Benchmark for C14H20N6NiS4 (P-1)

### Volume
| source | value | notes |
|---|---|---|
| lab | 11.80 Å³/atom | 293 K, diffraction |
| r²SCAN+rVV10 | 11.09 Å³/atom | calculated |